Computed values

| Crystal | Space group | System | Method | Remark | Result | expt. |
|---|---|---|---|---|---|---|
| AuSbS$_2$ | Pm | - | rev-vdW-DF2 | - | lowest optical phonon at the zone centre (negative if imaginary) 50.78 cm⁻¹ | - |
| Ni$_3$SnN | Pm-3m | (111) biaxial strain, ε = -1.5% | PBEsol | - | lowest optical phonon at the zone centre (negative if imaginary) -58.38 cm⁻¹ | - |
| NiWO$_4$ (nickel tungstate) | P2/c | - | PBEsol | not the ground state | lowest optical phonon at the zone centre (negative if imaginary) 97.86 cm⁻¹ | - |
| La$_2$InCd | P4/mmm | - | PET-MAD-S 1.6 (machine-learned potential) | - | lowest optical phonon at the zone centre (negative if imaginary) 73.75 cm⁻¹ | - |
| Ge9Si5 | R3m | - | r²SCAN | - | lowest optical phonon at the zone centre (negative if imaginary) 44.54 cm⁻¹; mean lattice thermal conductivity at 300 K 47.92 W/(m K); lattice thermal conductivity across the c axis at 300 K 55.74 W/(m K); lattice thermal conductivity along the c axis at 300 K 32.27 W/(m K); mean lattice thermal conductivity at 300 K with a single isotope of each element 56.44 W/(m K) | - |
| Mg$_2$NiPd | Fm-3m | keeping the Mg$_2$NiCu lattice | optPBE-vdW | - | lowest optical phonon at the zone centre (negative if imaginary) 127.2 cm⁻¹ | - |
| Na$_3$Ag$_2$AuF$_6$ | C2/m | - | PBEsol | - | lowest optical phonon at the zone centre (negative if imaginary) 29.64 cm⁻¹; mean electronic relative permittivity 3.505; long-wavelength refractive index (mean over directions) 1.872 | - |
| Ta$_2$NiAl$_3$ | R-3m | - | r²SCAN | - | lowest optical phonon at the zone centre (negative if imaginary) 128.2 cm⁻¹ | - |
| TiNb$_2$Mo$_3$ | Cmmm | - | PET-OMat-S (machine-learned potential) | - | lowest optical phonon at the zone centre (negative if imaginary) 56.28 cm⁻¹ | - |
| β-silver aluminate | - | - | PBEsol | - | lowest optical phonon at the zone centre (negative if imaginary) 46.23 cm⁻¹ | - |
| Cd$_2$AsI | I-42d | at 3 GPa | PBEsol | - | lowest optical phonon at the zone centre (negative if imaginary) 14.28 cm⁻¹ | - |
| wurtzite gallium phosphide | P6$_3$mc | - | r²SCAN | - | lowest optical phonon at the zone centre (negative if imaginary) 81.84 cm⁻¹; mean electronic relative permittivity 9.189; long-wavelength refractive index (mean over directions) 3.031 | GaP (F-43m): electronic permittivity = 9.11; GaP (zincblende, F-43m): refractive index = 3.45 (298 K) |
| Cd2STe | R3m | - | PET-OMAD-S (machine-learned potential) | - | lowest optical phonon at the zone centre (negative if imaginary) 25.89 cm⁻¹ | - |
| Sb$_4$GaNAs$_4$ | I-4 | - | MACE-MPA-0 (machine-learned potential) | doubtful: it relaxed to a cell whose proportions differ from the given one's by over 8% | lowest optical phonon at the zone centre (negative if imaginary) 17.07 cm⁻¹ | - |
| ordered Sn$_{0.5}$Si$_{0.5}$O$_2$ | Cmmm | +1.5% [001]/[010] shear strain | r²SCAN | - | lowest optical phonon at the zone centre (negative if imaginary) 149.5 cm⁻¹; mean lattice thermal conductivity at 300 K 29.47 W/(m K); mean lattice thermal conductivity at 300 K with a single isotope of each element 30.65 W/(m K) | - |
| TiAg$_4$Al | Cmmm | - | EAM (force field) | - | lowest optical phonon at the zone centre (negative if imaginary) -42.75 cm⁻¹ | - |
| Zr$_3$ScAg$_4$ | I4mm | - | MACE-MPA-0 (machine-learned potential) | - | lowest optical phonon at the zone centre (negative if imaginary) 59.71 cm⁻¹ | - |
| ordered AuBr$_{0.5}$I$_{0.5}$ | P-42$_1$m | +1% strain along [110], no Poisson relaxation | r2SCAN+D3(BJ) | - | lowest optical phonon at the zone centre (negative if imaginary) 18.79 cm⁻¹ | - |
| rock-salt lead selenide | - | -3.6% [111] uniaxial strain | r²SCAN | - | lowest optical phonon at the zone centre (negative if imaginary) 22.70 cm⁻¹ | - |
| Hf$_6$NiGe$_2$ | P-62m | - | PET-OMat-S (machine-learned potential) | - | lowest optical phonon at the zone centre (negative if imaginary) 93.60 cm⁻¹ | - |
| Sc4Te3 | R-3m | on the lattice of Sc4Se3 | r2SCAN+rVV10 | - | lowest optical phonon at the zone centre (negative if imaginary) 82.44 cm⁻¹ | - |
| Mg$_2$PbGeAs$_4$ | I-4 | - | MACE-MPA-0 (machine-learned potential) | - | lowest optical phonon at the zone centre (negative if imaginary) 45.27 cm⁻¹ | - |
| Ga$_4$NAs$_2$Sb | I-42m | - | PBEsol | - | lowest optical phonon at the zone centre (negative if imaginary) 74.71 cm⁻¹ | - |
| Ta$_3$Cu$_2$ | I4/mmm | - | HSE06 | - | lowest optical phonon at the zone centre (negative if imaginary) 97.28 cm⁻¹ | - |